Simulation summary

formula, symmetry, case, theory, atomic volume [Å³ per atom], experiment
Al2 La1 O6 Y1, P4/mmm, 1.5 GPa, r2SCAN meta-GGA, 10.3, -
SrSnO3, P4/mbm, -2.25% biaxial strain in the (001) plane, DFT (PBE), 13.4, unstrained SrSnO3 (Pnma): volume = 13.13 Å³/atom (diffraction)
geikielite (MgTiO3), R-3, -, DFT-LDA, 9.9, volume = 10.25 Å³/atom (diffraction)
Cu1 Lu1 Sn1, P6₃mc, under biaxial strain of -1.6% in the (101̄0) plane, PET-OMAD-S (machine-learned potential), 19.7, -
Al2 B1 Ga2 P5, R3m, uniaxial strain ∥ [112̄0]: -3%, DFT (PBE), 18.7, -
ordered Ge₀.₁₂₅Si₀.₈₇₅C, P3m1, -, DFT (PBE), 10.8, -
hexagonal close-packed Zr, -, -, RPBE, 24.0, volume = 23.28 Å³/atom (diffraction)
Mg2SnGeN4, Pc, +1% uniaxial strain along [001], PET-MAD-S 1.6 (machine-learned potential), 12.9, -